{"formula": "HfZrTiN3", "sg": "Imm2, #44", "case": "(010) face, 6.7 Å thick film", "xc": "PBEsol", "nearest-neighbor distance averaged over all atoms [Å]": 2.141, "slab thickness between the outermost nuclei [Å]": 4.597, "shortest interatomic contact [Å]": 2.020}
{"formula": "GeAsSe", "sg": "Pnna", "case": "sheet, 1 layer", "xc": "GLLB-SC", "computed bandgap [eV]": 3.2}
{"formula": "cubic AlSb", "case": "(110) face, 17.5 Å thick film", "xc": "optB86b-vdW", "E_vac − E_VBM [eV]": 5.0, "experimental value": "ionisation energy = 5.22 eV ((110) face)"}
{"formula": "GaAl2Sb2As", "sg": "Imm2, #44", "case": "(100) face, 10.7 Å thick film", "xc": "PBE+D3", "electron affinity (EA) [eV]": 4.0}